Computed values

Task: estimate the SevenNet-0 (machine-learned potential) result for wurtzite InN.
Answer: bulk modulus 114 GPa
Experiment gives it a bulk modulus of 144 GPa (wurtzite, X-ray diffraction).

Task: estimate the PBE result for rocksalt CdS (Fm3̄m).
Answer: Poisson's ratio (Hill average) 0.298, longitudinal speed of sound in a polycrystal 4.505 km/s, transverse speed of sound in a polycrystal 2.414 km/s and elastic Debye temperature 292.5 K
Experiment gives CdS (P63mc) a longitudinal speed of sound of 4.47 km/s. Experiment gives CdS (hexagonal, P63mc) a Poisson's ratio of 0.38 (polycrystal, 293 K) and a Debye temperature of 215 K. Experiment gives CdS (wurtzite, P63mc) a transverse speed of sound of 1.84 km/s.

Q: What does PBE give for trigonal Dy₆NiSi₂Se₁₄ (P3)?
A: The lattice constant a is 10.22 Å and the lattice constant c is 6.064 Å.

Q: What does HSE06@PBE give for CdTe (P6222)?
A: The calculated smallest direct gap is 0.899 eV.
Measurements on CdTe (cubic, F-43m) find a band gap of 1.45 eV.

Q: What does HSE06 give for trigonal ScGe₂SbSe₅ (P3m1) (-3% [11̄00] uniaxial strain)?
A: The calculated smallest direct gap is 0.945 eV.

Q: What does PBEsol give for tetragonal ordered In₀.₅Al₀.₅Sb (P4̄m2) (+1% [100] uniaxial strain)?
A: The lattice constant c is 6.300 Å, the density is 5.003 g/cm³, the mean distance to the nearest neighbour is 2.719 Å, the shortest distance from Al to its first shell of neighbours is 2.687 Å, the longest distance from Al to its first shell of neighbours is 2.696 Å and the mean transverse strain is -0.278 %.

Q: What does r2SCAN+D3(BJ)-ATM give for cubic NaBaTiBiO₆ (F4̄3m) (under 3 GPa)?
A: The volume is 12.9 Å³/atom.

Task: estimate the r2SCAN+D4 result for hexagonal AlB₃N₄ (P6̄m2).
Answer: volume 10.7 Å³/atom

Q: What does PBEsol give for rhombohedral PtNi (R3̄m)?
A: The density is 16.20 g/cm³, the mean distance to the nearest neighbour is 2.602 Å, the lattice constant a is 2.679 Å, the lattice constant c is 12.55 Å and the mean distance from the Pt site to its 12 nearest neighbours is 2.640 Å.

Q: What does PBEsol give for Co8PN (P-42m)?
A: The density of states within about 0.2 eV of the Fermi level is 1.077 states/eV per atom, the spin polarisation near the Fermi level is -27.95 % and the largest spin moment on one atom is 1.137 μB.

Task: estimate the MACE-MPA-0 (machine-learned potential) result for Li2TaSbN4 (C2/m).
Answer: shear modulus (Hill average) 72.72 GPa, Young's modulus (Hill average) 178.8 GPa, Poisson's ratio (Hill average) 0.229, longitudinal speed of sound in a polycrystal 5.491 km/s, transverse speed of sound in a polycrystal 3.255 km/s and elastic Debye temperature 478.7 K

Q: What does PBEsol give for trigonal Ti₂TaCu₃ (P3m1) (under 5 GPa)?
A: The calculated band gap is 0.00 eV.

Q: What does HSE06 give for wurtzite InAs (ε_biax = +1% in the (0001) plane)?
A: The calculated band gap is 0.20 eV.
Experimentally, InAs (wurtzite, P63mc) has a band gap of 0.44 eV (nanostructure, 300 K, polarized photocurrent spectroscopy).

Q: What does rSCAN give for WRu2N3 (P-6m2)?
A: The calculated band gap is 0.00 eV.

Task: estimate the PBEsol result for cubic SrB₆ (Pm3̄m).
Answer: volume 10.4 Å³/atom

Q: What does PBE+D3(BJ) give for VPtTe4 (P2/m) (-3% biaxial strain in the (100) plane)?
A: The lattice constant a is 5.846 Å, the lattice constant b is 3.719 Å, the lattice constant c is 6.632 Å, the density is 8.713 g/cm³, the mean distance to the nearest neighbour is 2.675 Å and the shortest distance from Te to its first shell of neighbours is 2.665 Å.